Calculated properties

When Ni₂PSb₂Cl in P2₁ is calculated with DFT (r2SCAN), the volume is 18.1 Å³ per atom.
We ran PET-MAD-S 1.6 (machine-learned potential) on RhAl₂ in Fm3̄m and found that its bulk modulus is 118 GPa.
We ran WC on CsNbO3 in P4mm and found that its volume is 17.6 Å³ per atom. As measured, CsNbO3 (P21/c) has a volume of 18.67 Å³/atom (diffraction).
We ran DFT (LDA) on Hg₂MgSTe₂ in I4̄m2 and found that its volume is 29.9 Å³ per atom.
We ran DFT (LDA) on CoAg in R3̄m (+0.8% biaxial strain in the (0001) plane) and found that its volume is 13.3 Å³ per atom.
When Fe5Co3NiPd in Cm (-0.75% uniaxial strain along [010]) is calculated with DFT (PBEsol), the net magnetic moment is 1.98 μB per atom.
We ran hybrid DFT (HSE06) on Mo₃Au in Pm3̄n and found that its volume is 15.6 Å³ per atom.
When SnSb₂O₆ in C2/c (-0.8% biaxial strain in the (001) plane) is calculated with SOGGA11, the energy relative to the unstrained cell is 1.459 meV/atom and the mean in-plane stress, positive in tension is -1.639 GPa.
We ran DFT (r2SCAN) on AgSc₂AsSe₂ in I4̄m2 and found that its density is 4.285 g/cm³, its mean distance to the nearest neighbour is 2.602 Å, its lattice constant a is 4.323 Å, its lattice constant c is 17.86 Å and its mean distance from the Sc site to its 4 nearest neighbours is 2.610 Å.
We ran DFT (PBEsol) on YbNbO₄ in I4₁/amd (remark: 4f levels left out) and found that its calculated band gap is 4.04 eV. In experiments on YbNbO4 (C2/c), the optical gap is 4.9 eV (from a fit with excitons, not a Tauc plot, at room temperature, by diffuse reflectance, on a powder).
We ran HISS on Ca8Co in Fm-3m (remark: doubtful) and found that its density of states within about 0.2 eV of the Fermi level is 0.570 states/eV per atom.
When ordered Ba₀.₅Sr₀.₅ZrO₃ in Imm2 (+2% uniaxial strain along [100]) is calculated with DFT (r2SCAN), the lattice constant a is 6.011 Å, the lattice constant b is 8.266 Å, the lattice constant c is 5.868 Å, the density is 5.734 g/cm³, the mean distance to the nearest neighbour is 2.208 Å and the shortest distance from O to its first shell of neighbours is 2.088 Å.
We ran r²SCAN+D4 on HgCl2 in P-3m1 (remark: doubtful: it includes the strain energy of another functional's geometry) and found that its energy relative to the Pnma structure is 26.79 meV/atom.
We ran r²SCAN-L on C₈H₂₀AuF₆N₄P in C2/m and found that its calculated band gap is 3.61 eV.
We ran optPBE-vdW on ZnAlSbSe in R3m and found that its formation energy is -0.46 eV per atom.
When SrSb₂O₄ in R3̄m is calculated with HSE06+D3 (remark: doubtful: the cell is unstable against strain in DFT), the elastic constant C11 is 101.1 GPa, the elastic constant C12 is 101.7 GPa, the elastic constant C13 is 6.90 GPa, the elastic constant C33 is 25.58 GPa and the elastic constant C44 is -5.45 GPa.